First-principles data

| Compound | Symmetry | System | Functional | Remark | Result | observed |
|---|---|---|---|---|---|---|
| NbC | P-6m2 | - | OFR2 | - | mean density of states in a window of roughly ±0.2 eV centred on E_F 0.832 states/eV per atom; avg. Fermi velocity v_F 3.596 10⁵ m/s; energy relative to the rock-salt phase 414.0 meV per atom | - |
| lithium strontium gold oxide (LiSr2AuO4) | P4/mmm | biaxially strained by +1% in the (001) plane | HSE06 hybrid DFT | - | theoretical band gap E_g 3.0 eV | - |
| Bi2YS4Cl | C2/m | at 1.5 GPa | r2SCAN meta-GGA | - | electron effective mass 0.27 m_0 | - |
| gadolinium nickel lead germanide (Gd2Ni8PbGe) | Immm | - | DFT (PBEsol) | - | V/N 15 Å^3/atom | - |
| CaPbHfNbO6 | P4/nmm | - | MACE-MPA-0 (machine-learned potential) | - | lowest Γ-point phonon frequency excluding acoustic modes (imaginary reported as negative) -169.5 cm^-1 | - |
| PbHg2ZnSe4 | Pm | - | HSE06 hybrid DFT | doubtful: it includes the strain energy of another functional's geometry | E_form -0.4 eV/atom | - |
| Mn-Pt-Fe compound MnPt4Fe5 | P4/m | - | PBEsol+SOC | - | magnetic moment per atom 1.8 Bohr magnetons per atom | - |
| Sr-Mg-Ga compound SrMg5Ga2 | Immm | - | DFT (PBEsol) | - | E_form -0.2 eV/atom | - |
| C5H6N2O5 | P-1 | under an applied pressure of 3 GPa | rVV10 | - | theoretical minimum direct band gap 2.414 eV | - |
| MgCd3Se3Te | Pmm2 | +1% biaxial strain in the (001) plane, other dimensions held | r2SCAN meta-GGA | - | strain energy 1.795 meV per atom; mean in-plane normal stress in the tension-positive convention 1.440 GPa | - |
| Pd3Pt2Fe3 | R-3m | - | HSE06 hybrid DFT | not the ground state | theoretical band gap E_g 0.0 eV | - |
| As2La8S3Sb3 | C2/m | +0.5% [001] uniaxial strain | r2SCAN meta-GGA | - | V/N 30 Å^3/atom | - |
| Mn-Fe-Pt-Ni compound MnFePtNi | Pmmm | under an applied pressure of 3 GPa | DFT (PBEsol) | - | length of lattice vector a 3.625 Å; length of lattice vector b 3.646 Å; lattice parameter c 3.679 Å; density 12.45 g/cm³; nearest-neighbor distance averaged over all atoms 2.571 Å; minimum distance from Pt to its nearest neighbors 2.571 Å | - |
| Bi3GaS3Te3 | Pm | biaxially strained by +2.4% in the (001) plane | r2SCANh | - | theoretical band gap E_g 1.2 eV | - |
| Mo4IrRhNi2 | P4/mmm | - | DFT (PBEsol) | - | compression modulus 288 GPa | - |
| C4Ga4Si | P63mc | lattice parameters set to Al4SiC4 values | r2SCAN meta-GGA | - | compression modulus 216 GPa | - |
| Pd-In-Bi compound Pd2In3Bi | Fmm2 | - | WC | doubtful: it includes the strain energy of another functional's geometry | E_form -0.4 eV/atom | - |
| magnesium zinc carbide (MgZnC) | P4222 | - | HSE06 hybrid DFT | - | E_form 0.4 eV/atom | - |
| scandium indium nitride (Sc5In2N7) | C2/m | C2/m configuration, 33% heteroatomic pairs | r2SCAN meta-GGA | - | energy per atom referenced to the C2/m-ordered phase with 38% unlike pairs -0.106 meV per atom | - |
| ordered MgTe0.2Se0.8 | Immm | biaxially strained by +2% in the (100) plane | DFT (PBEsol) | - | electron effective mass 0.28 m_0 | - |
| Cu-Sn compound CuSn2 | Fm-3m | lattice parameters set to IrSn2 values | HSE06 hybrid DFT | - | v_L (polycrystal) 3.628 km s⁻¹; v_t (polycrystal) 1.281 km s⁻¹; Debye temperature from elastic constants 156.4 K | - |
| ReS7TeW3 | P3m1 | - | SOGGA | doubtful: it includes the strain energy of another functional's geometry | E_form -0.6 eV/atom | - |
| InGaAl5Sb7 | R3m | - | r2SCAN meta-GGA | - | electron effective mass 0.09 m_0 | - |
| hafnium platinum phosphide (HfPt2P2) | P-3m1 | - | r2SCAN meta-GGA | - | E_form -0.8 eV/atom | - |
| platinum palladium germanide (PtPdGe2) | Pmn21 | (001) plane strained biaxially by +1.5%, remaining dimensions unchanged | r2SCAN meta-GGA | - | nearest-neighbor distance averaged over all atoms 2.499 Å; minimum distance from Pt to its nearest neighbors 2.508 Å; maximum first-shell Pt–neighbour separation r_max 3.037 Å | - |
| Bi2O2Te | I4/mmm | +1% [110] uniaxial strain | MN12-SX | - | theoretical minimum direct band gap 1.655 eV | - |
| NO5V | P4/nmm | - | SevenNet-0+D3(BJ) (machine-learned potential) | - | V/N 11 Å^3/atom | - |
| stannite Cu2HgGeS4 | I-42m | - | DFT (PBEsol) | - | V/N 19 Å^3/atom | volume 19.84 Å³/atom (diffraction) |
| Na5O4PTe | P4/nmm | - | HSE06 hybrid DFT | - | E_form -1.9 eV/atom | - |
| C22H32Se4 | P-1 | on the lattice of C22H32S4 | HSE06+D3(BJ) | - | theoretical minimum direct band gap 2.427 eV; harmonic mean of the directional hole effective masses 1.380 m_0 | - |
| Hf2ZnC | Cmcm | - | PET-OMAD-S (machine-learned potential) | - | lowest Γ-point phonon frequency excluding acoustic modes (imaginary reported as negative) 85.91 cm^-1 | - |
| yttrium silicide (YSi2) | C2/m | - | r2SCAN meta-GGA | - | compression modulus 93 GPa | - |